orthorhombic ordered AgInTe<sub>0.5</sub>Se<sub>1.5</sub> in Fmm2 by r2SCAN → shear modulus (VRH average) 13.75 GPa, Young's modulus (Voigt–Reuss–Hill average) 37.67 GPa, Poisson's ratio ν<sub>H</sub> in the Hill approximation 0.370, longitudinal wave velocity of the polycrystalline aggregate 3.417 km s⁻¹, transverse elastic wave velocity in the polycrystal 1.551 km s⁻¹, Debye temperature from elastic wave velocities 168.6 K
tiemannite (HgSe), ε<sub>biax</sub> = +4.5% in the (001) plane by MACE-MPA-0 (machine-learned potential) (remark: without LO-TO splitting) → ω<sub>max</sub>(Γ) 104 cm⁻¹; vs experimental value: unstrained HgSe (F-43m): highest zone-centre phonon 133 cm⁻¹ (90 K, Raman scattering)
trigonal ordered MoS<sub>0.5</sub>SeTe<sub>0.5</sub> in P3m1, ε<sub>biax</sub> = +1% in the (0001) plane by GW (G₀W₀@LDA) (remark: doubtful) → calculated min. direct gap 1.637 eV
monoclinic ordered Hf<sub>0.25</sub>Ti<sub>0.75</sub>Si in Pm, ε<sub>biax</sub> = +1% in the (001) plane by PBEsol → d<sub>max</sub> from Ti to its first coordination shell 2.808 Å, out-of-plane strain ε<sub>⊥</sub> for the (001) orientation -0.852 %
Cu12AlZnBi2 in P-6m2, -2.4% uniaxial strain along [11-20], other dimensions held by BLYP → near-Fermi-level density of states (DOS, window half-width ≈ 0.4 eV) 0.299 states/eV per atom
VMoO5 in I4mm by PBEsol → volume 16.3 Å³/atom; vs experimental value: VMoO5 (P4/n): volume 13.30 Å³/atom (diffraction)
monoclinic Al<sub>6</sub>P<sub>4</sub>SbAs in Cm by MACE-MPA-0+D3(BJ) (machine-learned potential) → formation energy from the elements -0.46 eV atom⁻¹
orthorhombic ZrGeH<sub>2</sub> in Pmm2 by PET-OMat-S (machine-learned potential) (remark: doubtful: it relaxed to a cell whose proportions differ from the given one's by over 8%) → lowest optical-branch frequency at the BZ center (negative for an imaginary mode) -429.3 cm⁻¹
orthorhombic HFeSe<sub>2</sub> in Pnnm, ε<sub>biax</sub> = +3% in the (100) plane by PBEsol → near-Fermi-level density of states (DOS, window half-width ≈ 0.2 eV) 0.435 states/eV per atom, spin polarization around the Fermi energy 12.56 %, maximum local spin moment 0.762 μB
hexagonal WNbS<sub>3</sub>Te in P-6m2 by PBE+D3(BJ) (remark: doubtful) → near-Fermi-level density of states (DOS, window half-width ≈ 0.4 eV) 0.396 states/eV per atom
KF in Fm-3m, +1.6% biaxial strain in the (001) plane by r2SCAN → theoretical density 2.502 g/cm^3, ⟨d<sub>NN</sub>⟩ 2.643 Å, min. F–1NN distance 2.643 Å, d<sub>max</sub> from F to its first coordination shell 2.701 Å, out-of-plane strain ε<sub>⊥</sub> for the (001) orientation -0.561 %; vs experimental value: unstrained KF (Fm-3m): density 2.5 g/cm³ (specific gravity)
21R-SiC in R3m, ε<sub>biax</sub> = +1.5% in the (11-20) plane by GFN1-xTB (tight binding) → calculated min. direct gap 2.875 eV; vs experimental value: unstrained SiC (3C, F-43m): smallest direct gap 5.8 eV (X5v-X1c critical point transition, assigned with band calculation, reflectivity)
A-type La<sub>2</sub>O<sub>3</sub> by PBEsol → calculated VBM–CBM gap 3.78 eV; vs experimental value: band gap 5.8 eV (hexagonal)
hexagonal SbTe in P6<sub>3</sub>/mmc, initial structure: NiAs type by PW91 → near-Fermi-level density of states (DOS, window half-width ≈ 0.2 eV) 0.533 states/eV per atom, average v<sub>F</sub> 9.158 10⁵ m/s
ordered W<sub>0.5</sub>Mo<sub>0.5</sub>S<sub>2</sub>, two-dimensional crystal, both in-plane lattice constants changed by +2% by LDA (VWN) → calculated VBM–CBM gap 1.45 eV
hexagonal LaH<sub>2</sub>F in P6/mmm, uniaxial strain ∥ [11-20]: -2% by PBEsol → lowest optical-branch frequency at the BZ center (negative for an imaginary mode) 36.20 cm⁻¹, ⟨ε<sub>∞</sub>⟩ 3.992
spinel CuGa<sub>2</sub>O<sub>4</sub> in Fd-3m by PBE → near-Fermi-level density of states (DOS, window half-width ≈ 0.4 eV) 0.459 states/eV per atom, spin polarization around the Fermi energy -79.27 %, maximum local spin moment 0.612 μB
tetragonal Pb<sub>2</sub>ZrSnO<sub>6</sub> in I4mm by PBEsol → theoretical density 8.512 g/cm^3, ⟨d<sub>NN</sub>⟩ 2.140 Å, length of lattice vector a 5.818 Å, c-axis length 8.303 Å, average of the 6 shortest interatomic distances from the Zr site 2.082 Å
AgCu2AuSn2 in I4mm, at 3 GPa by PBEsol → volume change -2.849 %
rhombohedral PtPdMn<sub>4</sub> in R-3m by PET-OMat-S (machine-learned potential) (remark: not the ground state) → lowest optical-branch frequency at the BZ center (negative for an imaginary mode) -92.59 cm⁻¹
orthorhombic VTaO<sub>4</sub> in Cmc2<sub>1</sub> by PBE+U → maximum local spin moment 1.857 μB
hexagonal TiSiO<sub>4</sub> in P6<sub>3</sub>mc, (0001)-plane biaxial strain: +1%, cell clamped out of plane by PBEsol → avg. in-plane stress (+ = tension) 2.468 GPa
tetragonal Ca<sub>2</sub>ScTaO<sub>6</sub> in I4/m by PET-OMat-S (machine-learned potential) → volume 12.7 Å³/atom
trigonal ordered Mg<sub>0.5</sub>Zn<sub>0.5</sub>O in P3m1, ε<sub>biax</sub> = +0.5% in the (0001) plane by MACE-MPA-0 (machine-learned potential) → energy difference ΔE with respect to the unstrained lattice 0.387 meV per atom, avg. in-plane stress (+ = tension) 1.004 GPa
trigonal ordered GaSe<sub>0.75</sub>S<sub>0.25</sub> in P3m1 by PBEsol+D3 → calculated VBM–CBM gap 0.94 eV
NbWMo2S8 in Pmm2 by vdW-DF-C09 (remark: doubtful: it includes the strain energy of another functional's geometry) → formation energy from the elements -1.20 eV atom⁻¹
YLuSbBi in R3m by MACE-MPA-0 (machine-learned potential) → shear modulus (VRH average) 32.09 GPa, Young's modulus (Voigt–Reuss–Hill average) 80.92 GPa, c<sub>11</sub> 96.98 GPa, c<sub>12</sub> 31.25 GPa, c<sub>13</sub> 41.76 GPa, c<sub>33</sub> 84.46 GPa
CdI2, sheet, +1% biaxial strain in its plane by r2SCAN → calculated VBM–CBM gap 2.96 eV
monoclinic Sn<sub>2</sub>C<sub>3</sub>Si<sub>3</sub> in Cm by LDA → near-Fermi-level density of states (DOS, window half-width ≈ 0.2 eV) 0.135 states/eV per atom
hexagonal SiO<sub>2</sub> in P6<sub>3</sub>22 by Tersoff (force field) → volume 16.5 Å³/atom; vs experimental value: SiO2 (P3221): volume 13.03 Å³/atom (diffraction)
perovskite RbMnF<sub>3</sub>, ε<sub>biax</sub> = +1% in the (001) plane by CHGNet 0.3.0 (machine-learned potential) → energy difference ΔE with respect to the unstrained lattice 1.146 meV per atom, avg. in-plane stress (+ = tension) 1.079 GPa
trigonal CdHgZnS<sub>3</sub> in P3m1 by Stillinger-Weber (force field) → shear modulus (VRH average) 33.75 GPa, Young's modulus (Voigt–Reuss–Hill average) 88.47 GPa, c<sub>11</sub> 127.9 GPa, c<sub>12</sub> 53.27 GPa, c<sub>13</sub> 51.95 GPa, c<sub>33</sub> 131.0 GPa